First-principles data

* ordered CuIn0.5Al0.5Te2 [I-4, #82], uniaxial [110] strain of -2.4%: PET-OMAD-S (machine-learned potential) average volume per atom 28 Å³/atom
* V-Pd compound VPd3 [Pm-3m, #221]: SCAN (remark: not the ground state) average volume per atom 14 Å³/atom; vs experimental value: VPd3 (I4/mmm): volume = 14.34 Å³/atom (diffraction)
* Ti-Mo compound TiMo [R-3m, #166]: r2SCAN average volume per atom 16 Å³/atom
* Sc2InGaN4 [P3m1], P3m1 order with 40% unlike pairs: PET-OMat-S (machine-learned potential) average volume per atom 14 Å³/atom
* B2 PtAl [Pm-3m]: PBE average volume per atom 15 Å³/atom
* ordered Ta0.75Nb0.25S2 [Pmm2, #25], -1% isotropic strain within the (010) plane: PBE+D3(BJ) average volume per atom 18 Å³/atom
* As1 La1 Te3 [P21/m, #11], uniaxial [100] strain of -1.5%: LDA average volume per atom 29 Å³/atom
* CdSc2SnO6 [P-6m2]: MACE-MPA-0 (machine-learned potential) average volume per atom 14 Å³/atom
* hafnium niobium oxide (HfNb3O8) [Pmmm, #47], +0.8% isotropic strain within the (001) plane: PBE average volume per atom 12 Å³/atom
* CuPt-ordered Ga0.5Al0.5As [R3m, #160], uniaxial [0001] strain of -4.5%: PBE average volume per atom 23 Å³/atom
* cubic ZnS, +0.75% isotropic strain within the (110) plane: Stillinger-Weber (force field) average volume per atom 20 Å³/atom; vs experimental value: unstrained ZnS (F-43m): volume = 19.84 Å³/atom (diffraction)
* PbSnSeTe [R3m], at 1 GPa: PET-OMAD-S (machine-learned potential) average volume per atom 29 Å³/atom
* Mn-Fe-Co compound MnFe4Co3 [Cmm2, #35], +0.75% isotropic strain within the (001) plane: PBE average volume per atom 12 Å³/atom
* PbFCl [P63/mmc]: PET-MAD-S 1.6 (machine-learned potential) average volume per atom 21 Å³/atom; vs experimental value: PbFCl (P4/nmm): volume = 20.40 Å³/atom (diffraction)
* ordered Ba0.5Sr0.5Hf0.5Ti0.5O3 [Pmmm, #47]: PBEsol average volume per atom 13 Å³/atom
* WZ GaAs, uniaxial [0001] strain of +1.2%: PBEsol average volume per atom 23 Å³/atom; vs experimental value: unstrained GaAs (F-43m): volume = 22.59 Å³/atom (diffraction)
* CaCu5-type LaCo5 [P6/mmm, #191], uniaxial [1-100] strain of -1%: PBEsol average volume per atom 14 Å³/atom; vs experimental value: unstrained LaCo5 (P6/mmm): volume = 14.96 Å³/atom (diffraction)
* rubidium zinc fluoride (RbZnF3) [Pm-3m, #221]: PBEsol average volume per atom 14 Å³/atom; vs experimental value: RbZnF3 (P63/mmc): volume = 14.50 Å³/atom (diffraction)
* lithium platinum fluoride (LiPtF6) [R-3, #148], +1.5% isotropic strain within the (0001) plane: PBEsol average volume per atom 12 Å³/atom
* Ge1 Mg1 N2 [P3m1, #156], -2.25% isotropic strain within the (0001) plane: PBEsol average volume per atom 12 Å³/atom
* O10 Si3 Zr2 [C2, #5]: r2SCAN average volume per atom 27 Å³/atom
* ordered GaP0.5As0.5 [Cm, #8], +3% isotropic strain within the (001) plane: GFN1-xTB (tight binding) average volume per atom 24 Å³/atom
* MnSO4 [Cmcm], +2.4% uniaxial strain along [010]: SevenNet-0 (machine-learned potential) average volume per atom 13 Å³/atom; vs experimental value: unstrained MnSO4 (Cmcm): volume = 12.09 Å³/atom (diffraction)
* Al1 As1 I1 Na1 [Fmmm, #69], -1% isotropic strain within the (010) plane: PBE average volume per atom 28 Å³/atom
* GaAlAsSb [R3m], at 2 GPa: PBE average volume per atom 26 Å³/atom
* titanium vanadium carbide (TiVC2) [R-3m, #166], +1% isotropic strain within the (11-20) plane: PBE average volume per atom 10 Å³/atom
* C2 N2 S2 Sr1 [C2/c, #15]: r2SCAN average volume per atom 19 Å³/atom; vs experimental value: volume = 19.12 Å³/atom (diffraction)
* ordered Ti2In0.5Al0.5O [P-6m2, #187], -1.6% isotropic strain within the (10-10) plane: CHGNet 0.3.0 (machine-learned potential) average volume per atom 14 Å³/atom
* GeSc2Te4 [I-4m2]: PBE average volume per atom 29 Å³/atom
* SiO2 [P6222], +2% biaxial strain in the (10-10) plane: LDA average volume per atom 14 Å³/atom; vs experimental value: unstrained SiO2 (P6222): volume = 13.23 Å³/atom (diffraction)
* CdZnTe2 [P3m1]: bond-order (force field) average volume per atom 31 Å³/atom
* α-LiAlO2 [R-3m]: rigid-ion Morse (force field) average volume per atom 8 Å³/atom; vs experimental value: LiAlO2 (P41212): volume = 10.52 Å³/atom (diffraction)